{"compound": "BaSr3SbAsO", "space_group": "I4mm, no. 107", "method": "HSE06", "calculated minimum direct band gap [eV]": 1.40}
{"compound": "zinc-blende GaAs", "space_group": "F-43m", "method": "r²SCAN+rVV10", "rigidity modulus [GPa]": 48, "Young's modulus E [GPa]": 118, "experiment": "shear modulus 46.6 GPa, Young's modulus 117 GPa"}
{"compound": "Na6OTe2", "space_group": "P-3m1", "method": "r²SCAN+rVV10", "ΔHf [eV per atom]": -1.18}
{"compound": "pyrite-type manganese ditelluride", "method": "r²SCAN", "ΔHf [eV per atom]": -0.41, "experiment": "formation enthalpy -0.4263 eV/atom (cubic, 298 K)"}